{"compound": "orthorhombic Si2Ge3C", "space_group": "Imm2", "system": "+1% biaxial strain parallel to (001)", "method": "DFT-LDA", "density of states within about 0.2 eV of the Fermi level [states/eV per atom]": 0.042}
{"compound": "orthorhombic YGe3", "space_group": "Cmcm", "system": "+2.4% biaxial strain parallel to (010)", "method": "HSE06 hybrid DFT", "volume [Å³/atom]": 21.2}
{"compound": "cubic VCo3S4", "space_group": "P-43m", "method": "PBEsol+SOC", "calculated band gap [eV]": 0.00}
{"compound": "Rb2ThPbS4", "space_group": "P2/m", "method": "r2SCAN meta-GGA", "static permittivity": 17.4}
{"compound": "2H-Si", "system": "-2% biaxial strain parallel to (11-20)", "method": "r2SCAN meta-GGA", "remark": "without LO-TO splitting", "top optical phonon [cm-1]": 533, "experiment": "unstrained Si (4-layer polytype, P63/mmc): highest zone-centre phonon = 516 cm⁻¹ (powder, Raman at room temperature)"}
{"compound": "tetragonal Cr2CoAl3", "space_group": "P4/mmm", "method": "HISS", "remark": "not the ground state; doubtful: it relaxed to a cell whose proportions differ from the given one's by over 8%", "elastic constant C13 [GPa]": 86.58, "elastic constant C33 [GPa]": 124.6, "elastic constant C44 [GPa]": 111.9, "largest spin moment on one atom [μB]": 3.822, "Poisson's ratio (Hill average)": 0.216, "longitudinal speed of sound in a polycrystal [km/s]": 6.710}
{"compound": "orthorhombic KTe", "space_group": "Pbam", "system": "-1.6% biaxial strain parallel to (001)", "method": "SOGGA11", "calculated band gap [eV]": 0.97}
{"compound": "NaK3Br4", "space_group": "Cmmm", "method": "r2SCAN meta-GGA", "calculated band gap [eV]": 4.94}
{"compound": "rhombohedral BaAg2Al", "space_group": "R-3m", "system": "using the BaCu2Al cell parameters", "method": "HSE06 hybrid DFT", "calculated band gap [eV]": 0.00}
{"compound": "tetragonal LaPdGe2Sn", "space_group": "I4mm", "method": "DFT-LDA", "density of states within about 0.2 eV of the Fermi level [states/eV per atom]": 0.265}
{"compound": "NaGaGeSe3S", "space_group": "P1", "method": "GGA-PBEsol", "bulk modulus [GPa]": 22}
{"compound": "CsLiCuAgBr4", "space_group": "C2", "method": "PBE0", "bulk modulus [GPa]": 8}
{"compound": "tetragonal PdNi3Si2", "space_group": "P4mm", "method": "mBEEF", "volume [Å³/atom]": 11.7}
{"compound": "vacancy-ordered double perovskite Cs2ZrBr6", "space_group": "Fm-3m", "method": "GGA-PBEsol", "volume [Å³/atom]": 35.0}
{"compound": "hexagonal PdPtGe", "space_group": "P63mc", "method": "PET-OMat-S (machine-learned potential)", "shear modulus (Hill average) [GPa]": 46.51, "Young's modulus (Hill average) [GPa]": 126.5, "elastic constant C11 [GPa]": 243.0, "elastic constant C12 [GPa]": 151.6, "elastic constant C13 [GPa]": 122.0, "elastic constant C33 [GPa]": 151.4}
{"compound": "tetragonal SrPd2SiSb", "space_group": "I4mm", "method": "DFT-LDA", "energy of formation [eV/atom]": -0.80}